Simulation summary

fluorite-type SrCl₂ by DFT-PBEsol -> mean atomic volume 28 A^3/atom; vs lab value: volume = 28.30 Å³/atom (diffraction)
tetragonal HfSnS₄ in I4̄, #82 by DFT (LDA) (remark: doubtful: it relaxed to a cell whose proportions differ from the given one's by over 8%) -> hole effective mass (harmonic mean over directions) 0.851 mₑ
hexagonal SrAg₅ in P6/mmm, #191 by DFT-PBEsol -> length of lattice vector a 5.620 Å, c 4.573 Å, calculated density 8.323 g/cm³, mean nearest-neighbour (NN) spacing 2.877 Å; vs lab value: a = 5.68, c = 4.62 Å (D2d), density = 8.16 g/cm³ (hexagonal)
zinc-blende GaSb in F-43m, +2% biaxial strain in the (001) plane, other dimensions held by DFT-PBEsol -> E(ε) − E(0) 7.054 meV atom⁻¹
tetragonal Ti₂NbCN₂ in I4mm, #107 by PET-OMat-S (machine-learned potential) -> B_0 261 GPa
delta-AuSn in P63/mmc by PW91 -> mean atomic volume 24 A^3/atom; vs lab value: volume = 22.35 Å³/atom (diffraction)
rock-salt ZnSe by WC (remark: doubtful: it includes the strain energy of another functional's geometry) -> energy relative to zinc blende 256.5 meV atom⁻¹
D022 VAl3 in I4/mmm by SCAN -> calculated VBM–CBM gap 0.0 eV
alpha-quartz SiO2 in P3121, -1.5% biaxial strain in the (0001) plane by DFT-PBEsol -> strain perpendicular to the (0001) plane 0.271 %
antifluorite Li₂S in Fm3̄m, #225, +3% biaxial strain in the (110) plane by rev-vdW-DF2 -> lowest q = 0 optical phonon frequency ν_opt (minus sign if imaginary) 279.6 cm-1
Mg4Rh3Au in Im-3m by DFT (LDA) -> B_0 132 GPa
tetragonal HgZn₂SSe₂ in I4̄m2, #119 by PET-OMat-S (machine-learned potential) (remark: without LO-TO splitting) -> maximum zone-center phonon frequency (no LO-TO splitting) 263 cm-1
cubic Li₄MgZn₃As₄ in P4̄3m, #215 by PET-OMAD-S (machine-learned potential) -> Voigt–Reuss–Hill shear modulus 39.07 GPa, Hill-averaged Young's modulus 94.39 GPa, frequency of the highest optical mode at Γ in the computed cell 390.6 cm-1, mixing enthalpy with respect to F4̄3m LiZnAs and F4̄3m LiMgAs 11.88 meV atom⁻¹, Poisson's ratio (Voigt–Reuss–Hill average) 0.208, aggregate compressional wave velocity V_P 4.955 km/s
kotulskite (PdTe) in P63/mmc, -3.6% uniaxial strain along [0001] by DFT-r2SCAN -> in-plane ρ_0 × λ (⊥ c) 11.42 10⁻¹⁶ Ω m², product of resistivity and electron mean free path along the c direction 6.888 10⁻¹⁶ Ω m², E(ε) − E(0) 9.826 meV atom⁻¹, σ_uniaxial (tensile > 0) -4.182 GPa
CaCu5-type LaCu₅ by DFT-PBEsol -> product of resistivity and electron mean free path along the c direction 6.679 10⁻¹⁶ Ω m²
tetragonal CaGaC in P4/nmm, #129 by DFT-r2SCAN -> calculated density 3.842 g/cm³, mean nearest-neighbour (NN) spacing 2.125 Å, length of lattice vector a 3.644 Å, c 7.930 Å, average C-site bond length (first coordination sphere) 1.895 Å